First-principles data

- monoclinic ordered Hf0.75Zr0.25O2 (C2/m, No. 12), -2% biaxial strain in the (001) plane: LDA hole effective mass (harmonic mean over directions) 2.371 m_e, E_strain 9.810 meV atom⁻¹, average in-plane stress (tensile positive) -6.286 GPa
- tetragonal strontium aluminum niobate (P4/mmm, No. 123), +0.8% biaxial strain in the (001) plane: optB88-vdW volume per atom 12.4 Å3/atom
- ordered W0.5Mo0.5TeS, nanosheet: r²SCAN work function 4.97 eV
- hexagonal Li2NF (P-6m2, No. 187), at 10 GPa: revPBE average DOS within approximately ±0.2 eV of the Fermi level 0.095 states/eV per atom
- trigonal Ir3Co7 (P3m1, No. 156): PET-OMat-S (machine-learned potential) volume per atom 12.3 Å3/atom
- monoclinic Pd3CoSi4 (Pm, No. 6): GGA-PBE calculated E_gap 0.00 eV
- rhombohedral CoMo (R-3m, No. 166): WC calculated E_gap 0.00 eV
- orthorhombic zirconium(IV) silicate (Cmmm, No. 65): LDA volume per atom 10.1 Å3/atom [observed: ZrSiO4 (I41/amd): volume = 10.97 Å³/atom (diffraction)]
- Nb3WO8 (C2/m), -2.25% biaxial strain in the (001) plane, other dimensions held: GGA-PBEsol average DOS within approximately ±0.4 eV of the Fermi level 0.415 states/eV per atom, E_strain 20.41 meV atom⁻¹, average in-plane stress (tensile positive) -12.39 GPa
- ordered Sn0.5Ge0.5Sb2Te4, nanosheet, -1% uniaxial strain along a shortest lattice vector: GGA-PBE in-plane lateral strain 0.216 %
- SnHf3O8 (P3m1), +1.6% biaxial strain in the (0001) plane: SevenNet-0 (machine-learned potential) E_strain 3.791 meV atom⁻¹, average in-plane stress (tensile positive) 1.259 GPa
- tetragonal Mn3MoSr4O12 (P4/mmm, No. 123): PBE+U net magnetic moment μ 0.55 μB/atom